Ga₄Al₄TeSe₇ (P3m1, no. 156), -0.75% biaxial strain in the (0001) plane by PET-MAD-S 1.6+D3(BJ) (machine-learned potential) → volume 25.0 Å³ per atom
InCuTiCl6 (P312) by r²SCAN → volume 26.3 Å³ per atom
Sr₂HfTiO₆ (I4/m, no. 87) by GGA-PBEsol → volume 12.6 Å³ per atom
CaNiPH (P63mc) by r²SCAN → volume 14.9 Å³ per atom
MgCuSTe (P4/mmm) by MS-B86bl → volume 20.0 Å³ per atom
Na₂HCl (P4/mmm, no. 123) by PET-MAD-S 1.6+D3(BJ) (machine-learned potential) → volume 19.1 Å³ per atom
Sn₇Si (Cm, no. 8) by r²SCAN → volume 33.1 Å³ per atom
Sr2TcO4 (I4/mmm) by GGA-PBEsol → volume 13.4 Å³ per atom
Sr2Ca2Sb2Te (I4/mmm) by MACE-MPA-0 (machine-learned potential) → volume 39.0 Å³ per atom
BiSbTe₃ (R3m, no. 160) by r²SCAN → volume 33.3 Å³ per atom
Ba₂MgBi₂ (Cmc2₁, no. 36) by GGA-PBEsol → volume 38.9 Å³ per atom
CaLaZn (I4mm, no. 107), -1.6% uniaxial strain along [100] by r²SCAN → volume 30.4 Å³ per atom
Ta₃Ir₂PdGaAlIn (Pm, no. 6) by GGA-PBEsol → volume 15.9 Å³ per atom
CaScAuSe₃ (P2₁/m, no. 11) by r²SCAN → volume 22.9 Å³ per atom
NiSn₈ (P6̄2m, no. 189) by r²SCAN → volume 25.6 Å³ per atom
C₆H₆N₂O₄S (Cc, no. 9) by r2SCAN+D3(BJ) → volume 10.0 Å³ per atom [experiment: volume 10.65 Å³/atom (291 K, diffraction)]
Sn₃GeTe₄ (P2/c, no. 13) by MACE-MPA-0 (machine-learned potential) → volume 31.3 Å³ per atom
ScVCu₄Ga₂ (P4/mmm, no. 123) by MACE-MPA-0 (machine-learned potential) (remark: not the ground state) → volume 14.1 Å³ per atom
Ni2Cu7 (Immm) by MACE-MPA-0 (machine-learned potential) → volume 11.7 Å³ per atom
Pt₅Si₂ (C2/c, no. 15) by r²SCAN → volume 15.2 Å³ per atom
Nb3VCrN5 (R3m) by HISS → volume 10.1 Å³ per atom
Ba₂DyBiO₆ (Fm3̄m, no. 225), at 8 GPa by PET-OMat-S (machine-learned potential) → volume 15.6 Å³ per atom [experiment: Ba2DyBiO6 (Fm-3m) at ambient pressure: volume 15.81 Å³/atom (diffraction)]
Sr₅N₂Se₂ (C2/m, no. 12), at 4 GPa by r²SCAN → volume 24.6 Å³ per atom
KSeO₄ (P1̄, no. 2) by GGA-PBEsol → volume 17.5 Å³ per atom